Computed values

AgNi3In [C2/m]; SevenNet-0 (machine-learned potential); atomic volume: 14.3 Å^3/atom
Cd5SSe4 [Cm]; PET-OMat-S (machine-learned potential); atomic volume: 29.1 Å^3/atom
Pb2ScBiO6 [No. 148]; SevenNet-l3i5+D3(BJ) (machine-learned potential); atomic volume: 14.3 Å^3/atom
Cu2VSeS3 [No. 8]; r²SCAN+D3(BJ); atomic volume: 20.8 Å^3/atom
CuInSnTeSe3 [No. 1]; r2SCAN meta-GGA; atomic volume: 28.4 Å^3/atom
Ca2ScSbO6 [No. 225]; HSE06 hybrid DFT; atomic volume: 12.7 Å^3/atom
InGa5Sb3As3 [No. 25]; PET-MAD-S 1.6 (machine-learned potential); atomic volume: 26.6 Å^3/atom
MgBeC [No. 216]; AFQMC; atomic volume: 9.9 Å^3/atom
MgGaAs [C2]; PET-OMAD-S (machine-learned potential); atomic volume: 22.4 Å^3/atom
hcp titanium; SevenNet-l3i5 (machine-learned potential); atomic volume: 17.4 Å^3/atom; vs experiment: volume = 17.66 Å³/atom (diffraction)
InAl2BP4 [Amm2]; r2SCAN meta-GGA; atomic volume: 19.4 Å^3/atom
Sr5Ga2 [No. 15]; DFT (PBEsol); atomic volume: 38.7 Å^3/atom